Formula & Symmetry & Case & Theory & Remark & Result & experimental value \\
\hline
MoPt2 & Immm & +2% biaxial strain in the (010) plane, other dimensions held & MS-PBEl & - & density of states within about 0.2 eV of the Fermi energy 0.610 states/eV per atom; mean magnitude of the group velocity on the Fermi surface 5.302 10⁵ m/s; energy difference ΔE with respect to the unstrained lattice 23.63 meV/atom; mean in-plane stress σ_∥ (positive = tensile) 12.10 GPa & - \\
Ir-Pt compound IrPt3 & Pm-3m & - & r2SCAN+SOC & doubtful & density of states within about 0.2 eV of the Fermi energy 1.327 states/eV per atom & - \\
Co-Ag-Al compound CoAgAl6 & R-3 & - & BEEF-vdW & - & density of states within about 0.2 eV of the Fermi energy 0.459 states/eV per atom & - \\
Co3SiTe4 & I-42m & - & PET-OMat-S (machine-learned potential) & - & volume per atom 25.1 Å3/atom & - \\
Cr-Ni-Sn compound CrNi6Sn & P4/mmm & +2% uniaxial deformation along [001], cell otherwise fixed & r²SCAN & - & density of states within about 0.2 eV of the Fermi energy 1.014 states/eV per atom; spin polarization P close to the Fermi level 52.54 %; maximum local spin moment 2.689 Bohr magnetons; energy difference ΔE with respect to the unstrained lattice 3.237 meV/atom; longitudinal stress in uniaxial tension (+) or compression (−) 5.527 GPa & - \\
SnIn2Se2Te2 & I-4m2 & - & HSE & - & calculated band gap 0.00 eV & - \\
scandium molybdenum oxide Sc6MoO12 & R-3 & - & WC & doubtful: it includes the strain energy of another functional's geometry & formation enthalpy -3.42 eV atom⁻¹ & - \\
Ru-Ni-Al compound Ru2NiAl3 & P4/mmm & - & optPBE-vdW & - & formation enthalpy -0.68 eV atom⁻¹ & - \\
Y-Lu-Au compound YLuAu6 & Pmm2 & under uniaxial strain of +1.5% in the [001] direction & r2SCAN+SOC & - & density of states within about 0.2 eV of the Fermi energy 0.324 states/eV per atom; energy difference ΔE with respect to the unstrained lattice 1.494 meV/atom; longitudinal stress in uniaxial tension (+) or compression (−) 1.633 GPa & - \\
GeBr3 & R-3 & at the lattice parameters of GeI3 & HSE06+D3 & - & mean NN distance 2.288 angstrom; average distance from the Br site to its first coordination shell 2.288 angstrom & - \\
VIr3 & I4/mmm & - & LDA & - & volume per atom 13.5 Å3/atom & VIr3 (Pm-3m): volume 13.85 Å³/atom (diffraction) \\
HgZnSi2O6 & P3m1 & - & HSE & - & calculated smallest direct gap 1.091 eV; median energy of optical transitions 8.338 eV & - \\
C2H6O2S & Cmcm & - & HSE06+D3 & - & b-axis length 7.927 angstrom; crystallographic density D_x 1.550 g/cm^3; mean NN distance 1.184 angstrom & a = 7.129, b = 7.932, c = 7.177 Å (4 K, diffraction, on the paper's own axes) \\
scheelite hafnium germanate & - & +4.5% [110]/[001] shear strain & HSE & - & calculated smallest direct gap 6.365 eV; energy difference ΔE with respect to the unstrained lattice 5.145 meV/atom; shear component of the stress tensor 3.812 GPa & - \\
VInSbF6 & P3 & ferromagnetic alignment & HSE & - & maximum local spin moment 2.693 Bohr magnetons & - \\
barium gadolinium germanide BaGdGe2 & Cmcm & - & HSE12s & - & calculated band gap 0.00 eV & - \\
La-Nb-Al compound LaNb2Al4 & I4/mmm & - & GGA-PBEsol & - & bulk elastic modulus 108 GPa & - \\
Ag-Cu compound AgCu & P4/mmm & -2.25% uniaxial deformation along [110], cell otherwise fixed & r2SCAN+D3(BJ) & - & density of states within about 0.2 eV of the Fermi energy 0.272 states/eV per atom; mean magnitude of the group velocity on the Fermi surface 10.54 10⁵ m/s & - \\
CuZnAlSe3 & Cm & - & HSE & - & formation enthalpy -0.82 eV atom⁻¹ & - \\
CdAl7 & Fm-3m & - & GAM & - & bulk elastic modulus 107 GPa & - \\
FeB-type manganese monoboride & Pnma & - & GGA-PBEsol & - & volume per atom 8.2 Å3/atom & volume 8.59 Å³/atom (300 K, diffraction) \\
In3GaAs2Sb2 & Amm2 & (010)-plane biaxial strain: +1% & PET-OMat-S (machine-learned potential) & - & energy difference ΔE with respect to the unstrained lattice 1.682 meV/atom; mean in-plane stress σ_∥ (positive = tensile) 0.856 GPa & - \\
Pd5Co2SiGe3 & P3m1 & on the lattice of Ni5Co2SiGe3 & GGA-PBEsol & - & density of states within about 0.4 eV of the Fermi energy 0.433 states/eV per atom & - \\
rhodium gallium arsenide Rh5GaAs & P4/mmm & - & WC & - & density of states within about 0.2 eV of the Fermi energy 0.845 states/eV per atom & - \\
Nb-Ag-Pd compound Nb6AgPd3 & Amm2 & - & HSEsol+SOC & - & calculated band gap 0.00 eV & - \\
1:2 ordered perovskite barium magnesium tantalate & - & under 6 GPa & HSE & - & calculated smallest direct gap 5.103 eV & - \\
Ca-Zn compound CaZn & P4/mmm & - & LDA & - & density of states within about 0.4 eV of the Fermi energy 0.702 states/eV per atom & - \\
strontium aluminum zirconium oxide SrAl2ZrO6 & R32 & - & GGA-PBEsol & doubtful & hole effective mass (harmonic mean over directions) 1.912 m_e & - \\
indium scandium gallium nitride In2Sc3GaN6 & Pm & - & WC & - & formation enthalpy -1.17 eV atom⁻¹ & - \\
sodium indium bismuth chloride Na2InBiCl6 & R3 & at the lattice parameters of Na2InBiBr6 & M05 & - & calculated band gap 4.82 eV & - \\
Ta2CN & P4/mmm & - & MACE-MPA-0 (machine-learned potential) & - & total energy with respect to the P3m1 structure -327.3 meV/atom & - \\
zinc titanium oxide ZnTi2O4 & Cmcm & at the lattice parameters of ZnAl2O4 & r²SCAN & - & density of states within about 0.4 eV of the Fermi energy 0.329 states/eV per atom & - \\